Cd2V2O7 (Fd-3m), on the lattice of Cd2Ta2O7 by PBE -> computed minimum direct energy gap 1.442 eV
Ba2YNbO6 (Fm-3m) by PBE0@PBE -> computed minimum direct energy gap 5.523 eV [experiment: band gap = 3.8 eV (powder, diffuse reflectance)]
Sc2YBN4 (P3m1), at 8 GPa by r2SCAN -> computed minimum direct energy gap 2.448 eV
Sb2SeTe2, two-dimensional (2D) nanosheet, isotropic in-plane strain of +2.25% by LDA (remark: doubtful) -> computed minimum direct energy gap 0.907 eV
monoclinic GaLiSiO4 (No. 12) by AM05 -> computed minimum direct energy gap 3.460 eV
HSnPO3, two-dimensional (2D) nanosheet, in-plane uniaxial ε = +2.25%, ⊥ shortest lattice translation by PBEsol -> computed minimum direct energy gap 4.127 eV
hexagonal WSSe (No. 187), under biaxial strain of +4.5% in the (0001) plane by PBE+D3(BJ) -> computed minimum direct energy gap 1.036 eV [experiment: WSSe (alloy, P63/mmc): optical gap = 1.77 eV (1 layer, micro-photoluminescence peak)]
defect chalcopyrite In2HgTe4 by HSE06@PBE -> computed minimum direct energy gap 1.165 eV [experiment: band gap = 0.86 eV (defect chalcopyrite (uncertain), 298 K)]
rhombohedral AlYSe3 (No. 155), (0001)-plane biaxial strain: -3%, cell clamped out of plane by PBE0@PBE -> computed minimum direct energy gap 2.829 eV
GaAl3Sb2As2 (Pm) by PBEsol -> computed minimum direct energy gap 0.302 eV
HfMoO5 (Pm) by HSE06@PBE -> computed minimum direct energy gap 2.600 eV
trigonal NaK2Cl3 (No. 164), under biaxial strain of -2.4% in the (0001) plane by PBE -> computed minimum direct energy gap 5.043 eV
K5NaSe3 (P-62m) by HSE06 -> computed minimum direct energy gap 2.050 eV
trigonal Al4YBN6 (No. 156), P = 12 GPa by HSE06@PBE -> computed minimum direct energy gap 4.105 eV
monoclinic ZrGeSi2O8 (No. 10), under biaxial strain of -2% in the (100) plane by PBE0@PBE -> computed minimum direct energy gap 4.107 eV
NaLaTi2O6 (P4/mmm) by PBE -> computed minimum direct energy gap 2.157 eV
La2PbSnO6 (R-3), -1% biaxial strain in the (0001) plane by PBE -> computed minimum direct energy gap 3.033 eV
Na3SbSeS3 (R3m) by HSE06@PBE -> computed minimum direct energy gap 2.826 eV
monoclinic Hg2BaSi2Se7 (No. 7), under biaxial strain of +2% in the (001) plane by PBEsol -> computed minimum direct energy gap 1.047 eV
orthorhombic ZrHf3O8 (No. 38) by r2SCAN -> computed minimum direct energy gap 5.004 eV
monoclinic Sn2Si3Ge5 (No. 5) by PW91+SOC -> computed minimum direct energy gap 0.555 eV
orthorhombic AlGaAsP (No. 25), P = 1.5 GPa by B3LYP -> computed minimum direct energy gap 2.730 eV
monoclinic SnGe3O8 (No. 3), under uniaxial strain of +2% in the [001] direction, other dimensions fixed by HSE06@PBE -> computed minimum direct energy gap 3.033 eV
rhombohedral In3AlO6 (No. 146), under biaxial strain of -0.8% in the (0001) plane by HSE03 -> computed minimum direct energy gap 3.059 eV
cubic YSrNa3Se4 (No. 215), lattice parameters set to Na3CaYSe4 values by r2SCAN -> computed minimum direct energy gap 3.304 eV
GeSb2Se4, two-dimensional (2D) nanosheet by HSE06@PBE -> computed minimum direct energy gap 0.769 eV
MgP2SnS6, sheet by HSEsol -> computed minimum direct energy gap 3.136 eV
tetragonal BaTiO3 (P4mm), +0.75% biaxial strain in the (100) plane by PBEsol -> computed minimum direct energy gap 2.207 eV [experiment: unstrained BaTiO3 (P4mm): smallest direct gap = 3.05 eV (298 K, optical absorption)]
monoclinic Al2ScLaO6 (No. 14), lattice parameters set to LuScAl2O6 values by PBEsol0 -> computed minimum direct energy gap 5.951 eV
monoclinic MgGeO2 (No. 8) by rev-vdW-DF2 -> computed minimum direct energy gap 2.029 eV
gamma-copper monobromide by GW (G0W0 from PBEsol) -> computed minimum direct energy gap 1.187 eV [experiment: band gap = 3.08 eV]
SnAs2Se4, sheet by HSE06 (remark: doubtful: the step to a band edge, which was taken from another method's bands, may not hold here) -> computed minimum direct energy gap 0.406 eV